Calculated properties

At the PBEsol+U level, monoclinic V2Ni2O7 in No. 12 shows a magnetic moment of 0.36 μ_B/atom.
At the DFT-LDA level, tetragonal MnBaPF in No. 129 shows a magnetic moment of 0.91 μ_B/atom.
At the DFT-LDA level, tetragonal PdCo3 in No. 139 shows a magnetic moment of 1.37 μ_B/atom.
At the r2SCAN+SOC level, a (111) slab of cubic VK2Br6 in No. 225 (5.9 Å film) shows a magnetic moment of 0.11 μ_B/atom.
According to DFT (PBEsol), tetragonal Co5Si in No. 123 has a magnetic moment of 1.04 μ_B/atom.
According to HSE06 hybrid DFT, a (110) slab of tetragonal Ni4Pt5Co in No. 123 (7.6 Å film) has a magnetic moment of 0.84 μ_B/atom.
According to HSE06 hybrid DFT, a (001) slab of orthorhombic CoNaF3 in No. 62 (10.7 Å film) (remark: not the ground state) has a magnetic moment of 0.60 μ_B/atom.
According to DFT (PBEsol), ilmenite (TiFeO3) has a magnetic moment of 0.80 μ_B/atom.
At the DFT (PBEsol) level, Fe3Pt in P63/mmc shows a magnetic moment of 2.01 μ_B/atom. As measured, Fe0.75Pt0.25 (Pm-3m) has a saturation moment per atom of 2.15 μB.
According to r2SCAN meta-GGA, tetragonal IrFe7 in No. 139 has a magnetic moment of 2.51 μ_B/atom.
According to DFT (PBEsol), a (0001) slab of rhombohedral NiGeO3 in No. 148 (13.6 Å film) has a magnetic moment of 0.40 μ_B/atom.
At the r2SCAN+rVV10 level, a (110) slab of cubic MnTlCs2Cl6 in No. 225 (14.9 Å film) shows a magnetic moment of 0.40 μ_B/atom.
According to MS0, trigonal NiFe2Mn in No. 156 has a magnetic moment of 2.53 μ_B/atom.
According to HSE06 hybrid DFT, a (110) surface slab of VCo (about 10 Å thick, with Ru for the outermost Co) has a magnetic moment of 0.89 μ_B/atom.
At the r2SCAN meta-GGA level, a (010) slab of monoclinic PdMnTe4 in No. 12 (6.0 Å film) shows a magnetic moment of 0.69 μ_B/atom.
At the rev-vdW-DF2 level, monoclinic VTeI in No. 11 shows a magnetic moment of 0.67 μ_B/atom.
At the r2SCAN meta-GGA level, hexagonal Mn7P4 in No. 187 shows a magnetic moment of 1.72 μ_B/atom.
At the DFT (PBEsol) level, a (110) slab of cubic AlFeMnNb in No. 216 (4.2 Å film) shows a magnetic moment of 0.73 μ_B/atom.
According to r2SCAN+rVV10, triclinic Cu5Pt4Co in No. 2 has a magnetic moment of 0.28 μ_B/atom.
At the r2SCAN meta-GGA level, a (100) slab of tetragonal Zn2CoMn in No. 139 (7.3 Å film) shows a magnetic moment of 1.33 μ_B/atom.
According to r2SCAN meta-GGA, Cs2MnCl6 in Fm-3m has a magnetic moment of 0.33 μ_B/atom.
At the r2SCAN meta-GGA level, a (100) slab of tetragonal MoCs2OCl5 in No. 107 (7.2 Å film) shows a magnetic moment of 0.11 μ_B/atom.
At the HISS level, rhombohedral Ni in No. 166 (remark: doubtful: the cells may be in different spin or electronic states, so their differences needn't come from the stated change) shows a magnetic moment of 0.81 μ_B/atom. When Ni (fcc) is measured, the saturation moment per atom is 0.62 μB (total moment, extrapolated to 0 K, spontaneous magnetisation).
According to HSE06 hybrid DFT, tetragonal PdCo4Fe5 in No. 83 has a magnetic moment of 2.45 μ_B/atom.
At the PBEsol+SOC level, a (110) slab of cubic GaCoMnNb in No. 216 (4.2 Å film) shows a magnetic moment of 0.41 μ_B/atom.
At the DFT (PBEsol) level, Co2RuPdCu3 in Fmm2 shows a magnetic moment of 0.34 μ_B/atom.
According to DFT (PBEsol), the (100) surface of CaCoSb2 in P4/nmm (8.5 Å film) has a magnetic moment of 0.00 μ_B/atom.
According to optB88-vdW, a (11-20) slab of rhombohedral Cu5NiPt2 in No. 160 (5.3 Å film) has a magnetic moment of 0.10 μ_B/atom.
At the optPBE-vdW level, a (001) slab of α-TeVO4 (6.0 Å film) shows a magnetic moment of 0.17 μ_B/atom.
At the r2SCAN meta-GGA level, a (001) slab of cubic MoNaF6 in No. 225 (8.4 Å film) shows a magnetic moment of 0.12 μ_B/atom.
At the DFT (PBEsol) level, a (100) slab of tetragonal Fe7Mn in No. 139 (9.9 Å film) shows a magnetic moment of 2.10 μ_B/atom.
At the HSE06 hybrid DFT level, the (110) surface of Hf2VZn in P4/mmm (16.2 Å film) shows a magnetic moment of 0.64 μ_B/atom.